With GGA-PBEsol, we obtain for LaNiBi in P63/mmc a N(E) within ~0.2 eV of E_F of 0.533 states/eV per atom, a Voigt–Reuss–Hill shear modulus of 24.20 GPa, an E_Hill of 65.98 GPa, a C11 of 125.8 GPa, a C12 of 100.0 GPa and a C13 of 55.45 GPa.
With PET-OMAD-S (machine-learned potential), we obtain for GaP in P63/mmc an atomic volume of 17 Å³/atom. In experiments on GaP (F-43m), the volume is 20.24 Å³/atom (diffraction).
With MACE-MPA-0 (machine-learned potential), we obtain for Sr2As2O2S3 in C2/m (remark: without LO-TO splitting) a top zone-centre optical mode of 703 cm-1.
With GGA-PBEsol, we obtain for Cs2AgRhCl6 in Fm-3m a m_e* of 0.41 m0.
Calculations on HfWRuC in P-6m2 with SevenNet-l3i5 (machine-learned potential) yield a Voigt–Reuss–Hill shear modulus of 54.04 GPa, an E_Hill of 151.6 GPa, a C11 of 316.0 GPa, a C12 of 190.0 GPa, a C13 of 253.3 GPa and a C33 of 348.2 GPa.
With GW (G0W0@r2SCAN), we obtain for silver metaborate in I-42d a calculated minimum direct energy gap of 3.499 eV.
With r2SCAN+rVV10, we obtain for palladium diselenide in P2_1/c ((001) in-plane biaxial strain of +2%, no out-of-plane cell relaxation) (remark: without LO-TO splitting) a top zone-centre optical mode of 260 cm-1. As measured, unstrained PdSe2 (orthorhombic puckered pentagonal layered, Pbca) has a highest zone-centre phonon of 271.5 cm⁻¹ (300 K, Raman).
Calculations on L12 CrPt3 in Pm-3m (+1.5% biaxial strain in the (001) plane) with r²SCAN yield an atomic volume of 15 Å³/atom. Experiment gives unstrained CrPt3 (Pm-3m) a volume of 14.52 Å³/atom (diffraction).